First-principles data

At the GGA-PBE level, cadmium incorporated on the copper sublattice in monoclinic CuGaSSe (space group Cc, #9) (25% Cd doping, +0.75% biaxial strain in the (001) plane ({001} in the parent tetragonal cell)) shows a lattice constant a of 7.865 Å, a lattice constant b of 7.868 Å, a lattice constant c of 6.919 Å, a mean distance from the doped site to its 4 nearest neighbours of 2.598 Å and a change in volume per atom of 5.363 %.
At the SevenNet-l3i5 (machine-learned potential) level, silicon incorporated on the phosphorus sublattice (site 3 of 6) in trigonal Ga5BP6 (space group P3m1, #156) (1 in every 18 substituted) shows a substitution energy of 1.38 eV.
According to GGA-PBEsol, monoclinic Ge2BiSb3Se8 (space group Cm, #8) has a mean distance from Se to its 2 nearest neighbours of 2.720 Å.
According to DFT-LDA, trigonal Mg3CdZn2O6 (space group P3m1, #156) has a shear modulus (Hill average) of 38.70 GPa, a Young's modulus (Hill average) of 106.0 GPa, an elastic constant C11 of 189.4 GPa and an elastic constant C12 of 110.8 GPa.
At the LAK level, monoclinic AlGa3PBi2Sb (space group Cm, #8) (remark: doubtful: it includes the strain energy of another functional's geometry) shows a formation energy of -0.15 eV/atom.
According to PBE+rVV10L, the (110) surface of WMo (space group Cmme) (7.7 Å film) has a work function of 4.42 eV.
According to GGA-PBE, a (110) slab of diamond cubic elemental tin (d_slab = 4.7 Å, hydrogen termination) has a surface energy relative to the bulk and H2 molecules of 0.428 J/m².
According to GGA-PBEsol, arsenic incorporated on the silicon sublattice (next to 5 Si, 3 Ta and 2 Ti) in orthorhombic Ta3TiSi8 (space group C222, #21) (doped with 12.5% arsenic) has a density of states within about 0.4 eV of the Fermi level of 0.342 states/eV per atom.
At the HSE06@PBE level, a sheet of GaSe (space group P-6m2) (1 layer) shows an ionization potential of 6.28 eV. When GaSe (P-6m2) is measured, the ionisation energy is 5.4 eV (ultraviolet photoemission in ultrahigh vacuum).
At the r2SCAN meta-GGA level, bromine incorporated on the tellurium sublattice (site 2 of 3) in trigonal VMoSTe3 (space group P3m1, #156) (1 in every 12 substituted) (remark: doubtful: it includes the strain energy of another functional's geometry) shows a substitution energy of -0.74 eV.
At the GGA-PBEsol level, trigonal MgCd2Zn3O6 (space group P31m, #157) shows an electron effective mass of 0.13 m_e.
According to GGA-PBE, a neutral single vacancy in trigonal tellurium (27-atom supercell, elemental reference states) (remark: doubtful) has a formation energy of 1.04 eV. In experiments on Te (P3121), the vacancy formation energy is 0.8 eV (single crystal, approximate, from quenched-in acceptor concentration attributed to vacancies, quenching).
At the r²SCAN+D3(BJ) level, the (001) surface of C54 TiSi2 (space group Fddd) (10.6 Å film) shows a surface energy of 2.42 J/m2.
At the DFT-LDA level, a two-dimensional crystal of monoclinic manganese selenophosphate (space group C2/m, #12) (thickness of 2 layers) shows a density of states within about 0.2 eV of the Fermi level of 0.365 states/eV per atom, a spin polarisation near the Fermi level of 43.31 % and a largest spin moment on one atom of 4.440 μB.
At the GGA-PBEsol level, P substituting for S in a sheet of WSSe (1 in 12) shows a substitution energy of 2.01 eV.
At the GGA-PBE level, the (11-20) surface of hexagonal MnCoGe (space group P63/mmc) (4.1 Å film) shows a surface energy of 1.51 J/m2.
At the HSE06@PBE level, a (11-20) slab of rhombohedral ordered Cs0.5Na0.5Cl (space group R-3m, #166) (d_slab = 11.1 Å) shows a calculated band gap of 5.42 eV.
According to GGA-PBEsol, monoclinic Cs3Mg3BrCl8 (space group Cm, #8) has a volume of 27.3 Å³/atom.
According to PET-OMAD-S (machine-learned potential), triclinic Na2CuAgCo4O8 (space group P-1, #2) has a bulk modulus of 131 GPa.
According to GGA-PBE, tetragonal ZrVSi (space group P4/nmm, #129) has a formation energy of -0.77 eV/atom.
At the PBE+SOC level, a (11-20) slab of hexagonal Li2Pt (space group P6/mmm, #191) (d_slab = 10.4 Å) shows a density of states within about 0.2 eV of the Fermi level of 0.311 states/eV per atom.
At the MACE-MPA-0 (machine-learned potential) level, a neutral missing molybdenum atom in orthorhombic moly disilicide (space group Fmmm, #69) (27-atom supercell at +0.75% equibiaxial strain parallel to (110), Si-rich growth conditions) shows a formation energy of 1.65 eV.
At the DFT-LDA level, rhombohedral MnBi2Se2Te2 (space group R-3m, #166) shows a largest spin moment on one atom of 4.655 μB.
At the GGA-PBEsol level, monoclinic magnesium metagermanate (space group C2/m, #12) shows a lowest optical phonon at the zone centre (negative if imaginary) of 134.2 cm⁻¹, a mean electronic relative permittivity of 3.700 and a long-wavelength refractive index (mean over directions) of 1.923. In experiments on MgGeO3 (phase not stated), the refractive index is 1.759 (at 589 nm, greatest principal value).
At the r2SCAN meta-GGA level, orthorhombic ordered Sc0.8Al0.2N (space group Immm, #71) shows a calculated smallest direct gap of 1.180 eV.
At the GGA-PBE level, Cd4HgS5 (space group Cm) shows a lattice constant a of 7.285 Å, a lattice constant b of 4.206 Å and a lattice constant c of 17.32 Å.
At the LAK level, a (11-20) slab of rhombohedral ordered Ga0.5Al0.5P (space group R3m, #160) (d_slab = 5.8 Å) shows an ionization potential of 5.89 eV.
At the r2SCAN meta-GGA level, a (10-10) slab of Fe2P-type barium dichloride (d_slab = 6.9 Å) shows an electron affinity of 1.85 eV.
According to MACE-MPA-0 (machine-learned potential), MgAl7 (space group P-6m2) has a bulk modulus of 71 GPa.
At the r2SCAN meta-GGA level, the (11-20) surface of WCr2P3 (space group P-6m2) (7.8 Å film) (remark: doubtful) shows a surface energy of 2.62 J/m2.
At the SevenNet-l3i5 (machine-learned potential) level, BaSrZr2O6 (space group Pmn21) shows a transverse speed of sound in a polycrystal of 3.665 km/s and an elastic Debye temperature of 494.1 K.
According to GGA-PBE, a (001) slab of tetragonal NaLuO2 (space group I41/amd, #141) (d_slab = 5.0 Å) has a surface energy of 0.87 J/m2.